With PBEsol, we obtain for GeSi10C (P3m1) (under biaxial strain of -2% in the (0001) plane) a theoretical E_g of 0.0 eV.

With r2SCAN, we obtain for ordered In0.75Ga0.25As (P-4m2) a formation energy from the elements of -0.4 eV per atom.

Calculations on B12AsP (R3m) with PBEsol yield a static relative permittivity of 8.

Calculations on Sc2In2GaN5 (C2/m) with HSE06 yield a theoretical E_g of 2.5 eV.

Calculations on the europium magnesium copper phosphide Eu3Mg2Cu2P4 (P-3m1) with MACE-MPA-0 (machine-learned potential) (remark: without LO-TO splitting) yield a highest Γ-point phonon frequency of 337 cm⁻¹.

Calculations on the Ta-Pd compound Ta2Pd (P4/nmm) (+0.75% shear, axes [001] and [100]) with PET-OMAD-S (machine-learned potential) yield a lowest zone-center optical phonon frequency (negative if imaginary) of 76.99 cm⁻¹.

Calculations on the Sr-Mg-Ga compound SrMgGa3 (I-4m2) (fixed SrMgAl3 cell) with HSE06 yield a near-Fermi-level density of states (DOS, window half-width ≈ 0.2 eV) of 0.224 states/eV per atom.

Calculations on PbSe2 (Pa-3) with PBEsol yield a lowest zone-center optical phonon frequency (negative if imaginary) of 12.70 cm⁻¹.

With PBEsol, we obtain for Zn3GaN4 (P-43m) a longitudinal acoustic velocity (polycrystalline average) of 6.054 km/s, a polycrystalline transverse sound velocity of 2.719 km/s and a Debye characteristic temperature from elastic data of 404.5 K.

Calculations on the scandium yttrium aluminum oxide ScY2AlO6 (C2/m) with HSE06 yield an average of the 5 shortest interatomic distances from the Y site of 2.292 Å.

Calculations on MgCd2Zn3Se6 (Cm) with MACE-MPA-0+D3(BJ) (machine-learned potential) (remark: without LO-TO splitting) yield a highest Γ-point phonon frequency of 298 cm⁻¹.

With HSE06, we obtain for NaSiH (P2_1/m) an atomic volume of 17 Å3/atom.

With HSE12s+SOC, we obtain for 9R-BaRuO3 (R-3m) (+1.6% uniaxial strain along [0001]) an atomic volume of 14 Å3/atom. Experimentally, unstrained BaRuO3 (R-3m) has a volume of 13.78 Å³/atom (diffraction).

With r2SCAN, we obtain for ordered Ga0.5Al0.5BSb2 (Cm) an atomic volume of 23 Å3/atom.

Calculations on CdInPS (R3m) (under uniaxial strain of -2.4% in the [0001] direction) with HSE06 yield a theoretical minimum direct band gap of 1.666 eV.

Calculations on the Co-Ni-Pd compound CoNi2Pd (R-3m) with r2SCAN yield a near-Fermi-level density of states (DOS, window half-width ≈ 0.2 eV) of 1.032 states/eV per atom, an average electron speed at the Fermi level of 3.552 10⁵ m/s, a spin polarization P close to the Fermi level of -69.77 % and a maximum site-projected spin moment of 2.037 μ_B.